DFT results

CeMo2CSi2 in P4/mmm, +0.5% biaxial strain in the (110) plane
functional: PBEsol
strain normal to the (110) plane: -0.429 %

L12 Fe3Pt in Pm-3m, -2.4% biaxial strain parallel to (001)
functional: WC
net moment: 2.1 μB/atom
observed: unstrained Fe3Pt (Cu3Au (L1_2) type, ordered, Pm-3m): saturation moment per atom 2.2 μB (extrapolated to 0 K, magnetization)

Cu2NiSn in Cmcm, +1% biaxial strain parallel to (001)
functional: PBE
longest distance from Ni to its first shell of neighbours: 2.914 Å
strain normal to the (001) plane: -0.912 %

AlN, +1% [0001] uniaxial strain
functional: PBEsol
lattice constant a: 3.109 Å
lattice constant c: 5.039 Å
density: 3.228 g/cm³
mean distance to the nearest neighbour: 1.895 Å
shortest distance from N to its first shell of neighbours: 1.895 Å
longest distance from N to its first shell of neighbours: 1.912 Å
observed: unstrained AlN (P63mc): density 3.3 g/cm³ (ceramic, AlN > 97%); unstrained AlN (wurtzite, P63mc): a = 3.11, c = 4.98 Å (300 K)

ReSe4Ta in P-6m2
functional: PBE+D3(BJ)
energy of formation: -0.5 eV/atom

Co2Ir in C2/m
functional: MACE-MPA-0 (machine-learned potential)
remark: without LO-TO splitting
top optical phonon: 235 cm-1

B5In3N8 in Pmm2
functional: LDA
remark: doubtful
hole mass (harmonic mean over directions): 0.350 m_e

Ga2Se3 in P6_122, P = 4.5 GPa
functional: PET-OMat-S (machine-learned potential)
volume: 23 Å³/atom
observed: Ga2Se3 (Cc) at ambient pressure: volume 24.56 Å³/atom (diffraction)